DFT results

- CdCN₂ (R3̄m, rhombohedral), -1.5% uniaxial strain parallel to [112̄0]: optB86b-vdW strain-induced change in total energy 0.895 meV/atom, applied uniaxial stress (σ > 0 for tension) -1.216 GPa
- AlNaAsH (P6₃mc, hexagonal): HSE calculated minimum vertical band gap 3.420 eV
- Sc4Ga3N7 (R-3m): vdW-DF2 conduction-band effective mass 0.32 m_e
- ordered Si₀.₂₅Ge₀.₇₅ (R3̄m, rhombohedral): HSE calculated band gap 0.93 eV
- CaSrGe (F4̄3m, cubic): PBEsol0 mean atomic volume 33.3 Å3/atom; vs measured: CaSrGe (Pnma): volume = 30.77 Å³/atom (diffraction)
- GaLiNa₂I₄ (I4/mmm, tetragonal): HISS+SOC mean atomic volume 33.0 Å3/atom
- SiSSe (Cmmm), at 4 GPa: rev-vdW-DF2 (remark: without LO-TO splitting) ω_max(Γ) 581 cm^-1
- In2O3 (Pbcn), +1.5% uniaxial strain along [010], other dimensions held: r²SCAN+D4 (remark: without LO-TO splitting) ω_max(Γ) 613 cm^-1; vs measured: In2O3 (Ia-3): highest zone-centre phonon = 636 cm⁻¹ (at 10 K, by Raman spectroscopy, on a single crystal)
- RbNaMgZnAs2 (Pmm2): GGA-PBEsol calculated band gap 0.30 eV
- AlMoO₄ (Cmmm, orthorhombic): PET-OMat-S (machine-learned potential) (remark: doubtful: it relaxed to a cell whose proportions differ from the given one's by over 8%) lowest zone-center optical phonon frequency (negative if imaginary) 153.3 cm^-1
- C49 HfSi2 (Cmcm), at 16 GPa: GGA-PBEsol density of states N(E) averaged over approximately EF ± 0.2 eV 0.184 states/eV per atom
- Mn₇Pd (Fm3̄m, cubic): HISS density of states N(E) averaged over approximately EF ± 0.2 eV 0.401 states/eV per atom, spin polarization ratio near the Fermi energy -58.91 %, maximum atom-resolved spin moment 3.798 μB
- NiPtO₄ (C2/m, monoclinic): r²SCAN+D3(BJ) volumetric mass density 8.211 g/cm^3, mean distance to the closest neighbouring atom 1.901 Å, lattice constant a 9.906 Å, cell length b 2.958 Å, c 5.108 Å, conventional unit cell angle β 120.8 deg
- In₂CoPd (Fm3̄m, cubic): r²SCAN net spin moment 0.40 Bohr magnetons per atom
- Si₄CGe₃ (P3m1, trigonal): DFT-LDA enthalpy of formation 0.29 eV per atom
- TaW2Mo5 (I4/mmm): DFT-LDA density of states N(E) averaged over approximately EF ± 0.2 eV 0.504 states/eV per atom
- CaPb₂S₃ (P3̄m1, trigonal): PET-OMat-S (machine-learned potential) (remark: without LO-TO splitting) ω_max(Γ) 255 cm^-1
- BaAl2O4 (C2): AM05 enthalpy of formation -3.02 eV per atom; vs measured: BaAl2O4 (P63): formation enthalpy = -557.88 kcal/mol (298 K)
- K2NiF4-type ZrBa₂O₄, 12 GPa: SOGGA mean atomic volume 15.2 Å3/atom; vs measured: ZrBa2O4 (I4/mmm) at ambient pressure: volume = 17.16 Å³/atom (diffraction)
- PdGeS₄ (P2/m, monoclinic), keeping the PdGeSe₄ lattice: optPBE-vdW calculated minimum vertical band gap 0.785 eV
- Zn₂PdTi (Pmmn, orthorhombic): HSE calculated band gap 0.00 eV
- PdCo₃Fe₂ (P4mm, tetragonal), keeping the Fe₂Co₃Ni lattice: r²SCAN+rVV10 net spin moment 1.86 Bohr magnetons per atom
- ordered BiSI₀.₇₅Cl₀.₂₅ (Cm, monoclinic): rVV10 mean atomic volume 32.5 Å3/atom
- Y₂GeSi₂ (Immm, orthorhombic): PET-MAD-S 1.6 (machine-learned potential) isotropic shear modulus μ (Hill approximation) 54.38 GPa, E_Hill 131.4 GPa, ν (Hill average) 0.208, polycrystalline longitudinal sound velocity 5.509 km/s, polycrystalline transverse sound velocity 3.345 km/s, Debye temperature from elastic constants 399.1 K
- ordered MoSSe₀.₅Te₀.₅ (Cm, monoclinic), +2% biaxial strain in (100), no Poisson relaxation: r²SCAN+rVV10 calculated minimum vertical band gap 1.126 eV
- Cs₆H₄IBr (C2/m, monoclinic): PET-OMat-S (machine-learned potential) mean atomic volume 40.7 Å3/atom
- ZnRb₂Cl₂Br₂ (I4/mmm, tetragonal): HSE mean atomic volume 31.0 Å3/atom
- NiTaSi (F4̄3m, cubic), 20 GPa: HSE12s lowest zone-center optical phonon frequency (negative if imaginary) 278.8 cm^-1
- In2Al2NP3 (Pmm2), +1.5% uniaxial strain along [010]: r²SCAN+SOC strain-induced change in total energy 1.880 meV/atom, applied uniaxial stress (σ > 0 for tension) 1.995 GPa
- Lu2O2Te (P-3m1), -1% biaxial strain in the (10-10) plane: HSE (remark: without LO-TO splitting) ω_max(Γ) 486 cm^-1
- NiAuSn (I4/mmm), +0.75% uniaxial strain along [100]: SevenNet-0 (machine-learned potential) strain-induced change in total energy 0.284 meV/atom, applied uniaxial stress (σ > 0 for tension) 0.684 GPa
- AgRuTiY (P4mm, tetragonal), keeping the YScRuAg lattice: GGA-PBEsol density of states N(E) averaged over approximately EF ± 0.2 eV 0.892 states/eV per atom, avg. Fermi velocity vF 2.960 10⁵ m/s, directionally averaged bare plasma frequency 3.721 eV, intraband plasma energy for polarisation parallel to the basal plane 3.778 eV, ħω_p,c 3.604 eV, orientationally averaged ρλ figure of merit 12.60 10⁻¹⁶ Ω m²